At the SevenNet-l3i5 (machine-learned potential) level, CSiO4 (space group P321) shows a V/N of 11.4 Å³ per atom. According to r2SCAN+D3(BJ), In4TeSeS2 (space group Cm) has a V/N of 29.9 Å³ per atom. At the PBE+D3(BJ) level, CaZnBr4 (space group C2/m) shows a V/N of 28.4 Å³ per atom. At the PET-OMat-S+D3(BJ) (machine-learned potential) level, In4Al2P5As (space group Pm) shows a V/N of 24.0 Å³ per atom. At the MACE-MPA-0 (machine-learned potential) level, Al3InN2As2 (space group P3m1) shows a V/N of 17.6 Å³ per atom. At the PBE level, Cu2Cd Laves phase (space group P63/mmc) shows a V/N of 15.0 Å³ per atom. At the PET-OMat-S (machine-learned potential) level, VSb2 (space group I4/mcm) shows a V/N of 20.4 Å³ per atom. Experiment gives VSb2 (I4/mcm) a volume of 20.18 Å³/atom (293 K, diffraction). At the SevenNet-0+D3(BJ) (machine-learned potential) level, Li2Ge2O5 (space group Ccc2) shows a V/N of 12.7 Å³ per atom. According to LDA, Sc2InGa2N5 (space group Imm2) has a V/N of 10.6 Å³ per atom. At the SCAN level, Mg3As2 (space group Pn-3m) shows a V/N of 23.2 Å³ per atom. When it is measured, the volume is 22.70 Å³/atom (diffraction). According to PET-OMat-S (machine-learned potential), Ga2PAs (space group C2/m) has a V/N of 22.6 Å³ per atom. According to LDA, fcc Al has a V/N of 15.8 Å³ per atom. Experiment gives Al (Fm-3m) a volume of 16.41 Å³/atom (diffraction).